Computed values

formula, symmetry, theory, average volume per atom [Å^3/atom], experiment
eulytite (Bi4O12Si3), -, revPBE+D3, 14, volume = 14.38 Å³/atom (diffraction)
K2Mo3O10, C2/c, HSEsol, 16, volume = 16.02 Å³/atom (diffraction)
Ba4Ga4Se12Sn, P-421c, B3LYP, 31, "volume = 28.69 Å³/atom (153 K, diffraction)"
CoP2, P21/c, OFR2, 13, -
B3HLiNaO8Si, P21/c, r2SCAN+D3, 10, "volume = 9.90 Å³/atom (298 K, diffraction)"
N8Si5Sr2, Pmn21, vdW-DF-cx, 12, -
hauerite (MnS2), Pa-3, AM05, 13, volume = 18.76 Å³/atom (diffraction)
hexagonal CuS, -, r2SCAN+D3, 16, volume = 17.01 Å³/atom (diffraction)
luberoite (Pt5Se4), -, r2SCAN, 19, volume = 18.35 Å³/atom (diffraction)
Fe3Y, R-3m, BLYP, 16, -
hexagonal B2Re, -, rVV10, 9, volume = 9.08 Å³/atom (diffraction)
Na2O3S, P-3, optB86b-vdW, 13, volume = 13.10 Å³/atom (diffraction)
stibiocolumbite (NbO4Sb), -, PBE, 14, volume = 13.47 Å³/atom (diffraction)
Zn3In2S6, P3m1, PBEsol, 21, volume = 22.29 Å³/atom (diffraction)
9R-BaO3Ru, R-3m, revPBE+D3, 14, volume = 13.78 Å³/atom (diffraction)
B1 ClRb, -, "r2SCAN+rVV10, at 300 K with vibrations", 36, volume = 35.60 Å³/atom (diffraction)
NaO4V2, C2/c, r2SCAN+U, 12, "volume = 11.58 Å³/atom (293 K, diffraction)"
NaO6ScSe2, Pnma, HSE06+D3, 14, "volume = 14.24 Å³/atom (298 K, diffraction)"
BaGd2ZnO5, Pnma, PBE0, 14, volume = 14.34 Å³/atom (diffraction)
B2 LaMg, -, rev-vdW-DF2, 30, volume = 31.05 Å³/atom (diffraction)
seligmannite AsCuPbS3, -, OFR2, 22, volume = 22.44 Å³/atom (diffraction)
ferroelectric LiNbO3, R3c, rev-vdW-DF2, 11, "volume = 10.62 Å³/atom (300 K, diffraction)"
CuFeSe2, P-42m, r2SCANh, 22, CuFeSe2 (P-42c): volume = 21.12 Å³/atom (diffraction)
demicheleite-(Br) (BiBrS), Pnma, PBEsol, 27, volume = 26.00 Å³/atom (diffraction)
La2S5Zr, Pnma, MS2, 22, "volume = 21.71 Å³/atom (100 K, diffraction)"
BaFeO10Si4, P4/ncc, PBE, 15, volume = 14.19 Å³/atom (diffraction)
ordered In0.5Al0.5P, I-42d, LDA, 22, -
Rh2SnV, I4/mmm, r2SCAN, 15, volume = 15.04 Å³/atom (diffraction)
Ag3CuS2, I41/amd, rev-vdW-DF2, 18, volume = 18.41 Å³/atom (diffraction)
Mo2N, I41/amd, MS2, 12, volume = 11.76 Å³/atom (diffraction)
Heusler Ru2SnTi, Fm-3m, "PET-OMATPES (a learned potential that was trained on r2SCAN), at its own relaxed structure and not DFT's", 15, -
rocksalt BrNa, -, revTPSS, 27, "volume = 26.65 Å³/atom (305 K, diffraction)"